Computed values

Li2CdI4 (P-42m), +2.4% biaxial strain in the (001) plane, other dimensions held by LDA → calculated minimum vertical band gap 2.394 eV
tetragonal TaIrPtZn (I-4m2) by BEEF-vdW → calculated band gap 0.00 eV
InBPSb (R3m) by LDA → average DOS within approximately ±0.2 eV of the Fermi level 0.243 states/eV per atom
triclinic Al5Ge3 (P1) by r²SCAN (remark: doubtful: it relaxed to a cell whose proportions differ from the given one's by over 8%) → Debye temperature from elastic wave velocities 348.1 K
tetragonal Na2CuPS4 (I-4) by LDA → ε(0) 13.7
tetragonal MgSnN2 (I4_1/amd) by HSE06 → conduction-band effective mass 0.21 m_e
VHfS4 (P-6m2) by rVV10 → average DOS within approximately ±0.2 eV of the Fermi level 0.359 states/eV per atom, spin polarisation near the Fermi level -41.76 %, G_Hill 19.93 GPa, modulus of elasticity (Hill average) 51.87 GPa, elastic constant C11 143.3 GPa, elastic constant C12 50.07 GPa
chalcopyrite CdSiAs2, +2% biaxial strain parallel to (100), zero out-of-plane strain by PBEsol → energy relative to the unstrained structure 8.322 meV atom⁻¹, average in-plane normal stress (+ tensile, − compressive) 2.698 GPa
cubic ZrAgAu4 (F-43m), cell parameters taken from ZrAgCu4 by PBEsol → average DOS within approximately ±0.2 eV of the Fermi level 0.367 states/eV per atom
monoclinic Rb2HfF4Cl2 (C2/m) by HSE06 → volume per atom 23.7 Å3/atom
monoclinic RbKPdBr2Cl2 (P2/m) by r²SCAN → highest Γ-point phonon frequency of the simulation cell 316.2 cm^-1, mixing energy relative to RbKPdBr4 and RbKPdCl4 in the Pmmm structure -0.223 meV atom⁻¹
orthorhombic AgCu2PS4 (Pmn2_1), +1.6% strain applied along the [010] axis by PBEsol (remark: without LO-TO splitting) → ω_max(Γ) 490 cm^-1
brownmillerite Sr2In2O5 (Ima2), under biaxial strain of +2.4% in the (100) plane by LDA → calculated band gap 0.97 eV
trigonal Nb4CSb2P (P-3m1) by HSE06 → heat of formation -0.55 eV/atom
h-BN (P6_3/mmc), strained +3.6% in shear between [11-20] and [0001] by LDA → calculated minimum vertical band gap 4.338 eV; vs measured: BN (hexagonal (h-BN), P63/mmc): smallest direct gap 6.45 eV (film, doped, 300 K, photocurrent excitation spectroscopy)
hexagonal Ca2NI (P6_3/mmc), under biaxial strain of +1% in the (10-10) plane by PBEsol (remark: without LO-TO splitting) → ω_max(Γ) 459 cm^-1
tetragonal PdAuSn (I4mm) by SevenNet-0 (machine-learned potential) → lowest zone-center optical phonon frequency (negative if imaginary) 68.46 cm^-1
cubic LaPdSb (F-43m) by PET-OMat-S (machine-learned potential) (remark: without LO-TO splitting) → ω_max(Γ) 139 cm^-1
MgZnAsI (R-3m) by LDA (remark: doubtful: it includes the strain energy of another functional's geometry) → heat of formation -0.72 eV/atom
tetragonal KTaF6 (P4_2/mcm) by r²SCAN → mean clamped-ion dielectric constant 1.999, polarization-averaged long-wavelength refractive index 1.414, birefringence (ne − no) 0.006
monoclinic ordered NaIn2I1.5Cl1.5 (C2) by r2SCANh (remark: doubtful: it includes the strain energy of another functional's geometry) → mixing energy relative to NaIn2I3 and NaIn2Cl3 in the Immm structure -11.18 meV atom⁻¹
tetragonal VFe2Rh (I4/mmm) by MACE-MPA-0 (machine-learned potential) → elastic constant C44 102.9 GPa, VRH Poisson's ratio 0.336, polycrystalline longitudinal sound velocity 5.396 km s⁻¹, polycrystalline transverse sound velocity 2.680 km s⁻¹, Debye temperature from elastic wave velocities 383.6 K
monoclinic NaPS2 (C2/c) by HSE06 → calculated minimum vertical band gap 2.222 eV
tetragonal RuPt (P4/mmm), strained +1.8% in shear between [100] and [001] by vdW-DF3-opt2 → average DOS within approximately ±0.2 eV of the Fermi level 1.387 states/eV per atom, mean magnitude of the group velocity on the Fermi surface 4.702 10⁵ m/s, energy relative to the unstrained structure 3.196 meV atom⁻¹, shear stress 3.862 GPa
rhombohedral GaAl4N2As3 (R3m) by PET-MAD-S 1.6 (machine-learned potential) → lowest zone-center optical phonon frequency (negative if imaginary) 55.00 cm^-1
tetragonal ordered Rb0.5K0.5Au2P (I-4) by PBEsol → volume per atom 30.5 Å3/atom
monoclinic PoTeSe4 (P2/m), strained +3.6% in shear between [100] and [010] by HSE06+D3(BJ) → calculated band gap 0.58 eV
tetragonal MgCaTe2 (P4/mmm) by LDA → elastic constant C44 21.43 GPa, VRH Poisson's ratio 0.245, polycrystalline longitudinal sound velocity 4.286 km s⁻¹, polycrystalline transverse sound velocity 2.491 km s⁻¹, Debye temperature from elastic wave velocities 270.5 K
tetragonal ordered Mg0.2Cd0.8Te (I-4m2), under biaxial strain of -3% in the (001) plane by AM05 → calculated band gap 1.01 eV
cubic inverse perovskite Ba3SnN by LAK → heat of formation -0.58 eV/atom
orthorhombic Ba2SrO3 (Immm), uniaxially strained by +3% along [010], zero transverse strain by r2SCAN+D3(BJ)-ATM → mean clamped-ion dielectric constant 3.769, polarization-averaged long-wavelength refractive index 1.942
rhombohedral CdHg2Be2O5 (R3m) by r2SCANh+SOC → calculated minimum vertical band gap 0.839 eV